Calculated properties

Q: What does PET-OMat-S (machine-learned potential) give for GeSi2O6 (No. 21) (uniaxial [001] strain of -1%)?
A: The energy difference ΔE with respect to the unstrained lattice is 0.352 meV/atom and the uniaxial stress (tension positive) is -0.769 GPa.

Task: estimate the DFT (PBE) result for ordered Mg0.8Cd0.2O (No. 87).
Answer: formation enthalpy -2.29 eV/atom

Task: estimate the EAM (force field) result for Ni2Al2WTi (No. 44).
Answer: lowest optical phonon frequency at Γ (imaginary shown as negative) 43.17 cm⁻¹

Q: What does SevenNet-l3i5 (machine-learned potential) give for AlScYN3 (No. 44)?
A: The volume is 11.8 Å³ per atom.

Task: estimate the r2SCAN meta-GGA result for FeRbF3 (No. 221) (remark: not the ground state).
Answer: volume 14.3 Å³ per atom

Task: estimate the DFT (PBE) result for YSc5In2N8 (R3m) (+4.5% uniaxial strain along [11-20]) (remark: doubtful).
Answer: electron effective mass 0.58 mₑ

Task: estimate the EAM (force field) result for Ti2Ag (I4/mmm).
Answer: volume 17.9 Å³ per atom

Task: estimate the PBE+SOC result for MnS (No. 225) (remark: not the ground state).
Answer: mean density of states in a window of roughly ±0.2 eV centred on E_F 0.614 states/eV per atom, average v_F 5.705 10⁵ m/s and highest spin magnetic moment among all atomic sites 3.899 μB
In the lab, MnS (Fm-3m) shows an ordered moment of 4.54 μB (for Mn, at 4.2 K, by neutron diffraction).

Task: estimate the PET-OMAD-S (machine-learned potential) result for ordered Ga0.25Al0.75N (No. 6) (uniaxial [100] strain of +3.6%).
Answer: energy difference ΔE with respect to the unstrained lattice 12.64 meV/atom and uniaxial stress (tension positive) 10.63 GPa

Task: estimate the RPBE result for Y2MnIrPb2 (P-4m2) (on the lattice of Y2MnCoPb2).
Answer: DOS at E_F 0.685 states/eV per atom, spin polarisation near the Fermi level 59.10 % and highest spin magnetic moment among all atomic sites 3.779 μB

Task: estimate the DFT (PBE) result for NaCl-type NaH (+2% biaxial strain parallel to (001)).
Answer: lowest optical phonon frequency at Γ (imaginary shown as negative) 422.2 cm⁻¹ and direction-averaged optical dielectric constant 3.126

Q: What does DFT (PBEsol) give for Ta2O5 (No. 55) ([100]–[010] shear strain: +2.4%)?
A: The avg. NN distance r_NN is 1.864 Å, the d_min(O–first shell) is 1.818 Å and the longest center-to-vertex distance in the O coordination polyhedron is 2.046 Å.

Q: What does MS2 give for zinc-blende GaAs (F-43m) (-4.5% uniaxial strain along [111])?
A: The volume is 22.4 Å³ per atom.
Measurements on unstrained GaAs (F-43m) find a volume of 22.59 Å³/atom (diffraction).

Q: What does PBE+U give for KGdF4 (Pnma)?
A: The highest spin magnetic moment among all atomic sites is 6.840 μB.

Task: estimate the MACE-MPA-0 (machine-learned potential) result for ordered In0.5Ga0.5Sb (No. 156) (-3.6% biaxial strain parallel to (10-10)).
Answer: energy difference ΔE with respect to the unstrained lattice 22.30 meV/atom and mean biaxial stress (tension positive) -3.068 GPa

Q: What does WC give for TaP (No. 109)?
A: The volume is 15.6 Å³ per atom.

Task: estimate the DFT-LDA result for cubic perovskite SnCsF3.
Answer: lowest optical phonon frequency at Γ (imaginary shown as negative) -182.2 cm⁻¹

Task: estimate the DFT-LDA result for Al6Ir (No. 139).
Answer: calculated E_g 0.00 eV

Q: What does r2SCAN meta-GGA give for MoNbN2 (No. 164)?
A: The volume is 10.4 Å³ per atom.

Task: estimate the DFT (PBEsol) result for MnIrO4 (No. 65) (remark: not the ground state).
Answer: ρ 8.709 g/cm³, avg. NN distance r_NN 1.900 Å, unit-cell edge length a 6.260 Å, unit cell dimension b 6.281 Å, c-axis lattice parameter 3.018 Å and mean distance d_avg of the 6 nearest atoms from the Ir site 1.963 Å

Task: estimate the MACE-MPA-0 (machine-learned potential) result for ordered W0.5Mo0.5N (No. 44) (uniaxial [010] strain of +2.4%).
Answer: volume 10.0 Å³ per atom

Task: estimate the DFT (PBEsol) result for Al3As2Sb (No. 156).
Answer: lowest optical phonon frequency at Γ (imaginary shown as negative) 50.64 cm⁻¹

Task: estimate the revPBE+D3(BJ) result for ZnPbSe2 (No. 166) (biaxially strained by -3.6% in the (0001) plane, cell otherwise fixed) (remark: doubtful).
Answer: mean density of states in a window of roughly ±0.2 eV centred on E_F 0.074 states/eV per atom

Q: What does r2SCAN meta-GGA give for ordered Sn0.5Ge0.5 (No. 44) (uniaxial [010] strain of +2%)?
A: The volume is 29.1 Å³ per atom.